Calculated properties

## RhSn4 in P3121, no. 152, +2% biaxial strain in the (11-20) plane
r2SCAN meta-GGA results
a: 6.909 Å
lattice parameter c: 8.827 Å
density: 8.035 g/cm3
mean nearest-neighbour (NN) spacing: 2.777 Å
min. Sn–1NN distance: 2.736 Å
d_max from Sn to its first coordination shell: 3.442 Å
measured: unstrained RhSn4 (P3121): a = 6.784, c = 8.616 Å (single crystal, 300 K, X-ray diffraction)

## La2YMn4Sn4 in Immm
DFT (PBEsol) results
remark: not the ground state
a: 4.625 Å
lattice parameter b: 7.054 Å
lattice parameter c: 14.93 Å
density: 7.235 g/cm3
mean nearest-neighbour (NN) spacing: 2.797 Å

## titanium dichloride (TiCl2) in Fmm2, no. 42, +1% biaxial strain in the (010) plane
HSE06+D3 results
a: 3.254 Å
lattice parameter b: 12.77 Å
lattice parameter c: 5.624 Å
density: 3.377 g/cm3
mean nearest-neighbour (NN) spacing: 2.442 Å
min. Ti–1NN distance: 2.442 Å
measured: unstrained TiCl2 (C6, P-3m1): density 3.13 g/cm³

## MnRuRhGe in F-43m
DFT (PBEsol) results
a: 5.962 Å
density: 10.39 g/cm3
mean nearest-neighbour (NN) spacing: 2.581 Å
min. Ru–1NN distance: 2.581 Å
d_max from Ru to its first coordination shell: 2.581 Å

## CoPtNi6Si8 in Pm, no. 6
DFT (PBEsol) results
a: 5.630 Å
lattice parameter b: 3.371 Å
lattice parameter c: 10.26 Å
density: 7.088 g/cm3
mean nearest-neighbour (NN) spacing: 2.275 Å
lattice angle β of the conventional cell: 90.24 °

## MgLa2Cu3Al4 in P-4m2, no. 115
r2SCAN meta-GGA results
a: 4.307 Å
lattice parameter c: 10.71 Å
density: 5.020 g/cm3
mean nearest-neighbour (NN) spacing: 2.675 Å
min. Al–1NN distance: 2.453 Å
d_max from Al to its first coordination shell: 2.686 Å

## Cr2Ir in Cmcm, no. 63, -1.5% biaxial strain in the (001) plane
r2SCAN meta-GGA results
a: 2.629 Å
lattice parameter b: 13.55 Å
lattice parameter c: 4.160 Å
density: 13.28 g/cm3
mean nearest-neighbour (NN) spacing: 2.523 Å
min. Cr–1NN distance: 2.502 Å

## GeSi4C2 in R3m, no. 160, +1% biaxial strain in the (0001) plane
r2SCAN meta-GGA results
a: 3.416 Å
lattice parameter c: 60.66 Å
density: 3.397 g/cm3
mean nearest-neighbour (NN) spacing: 1.995 Å
min. Ge–1NN distance: 2.068 Å
d_max from Ge to its first coordination shell: 2.427 Å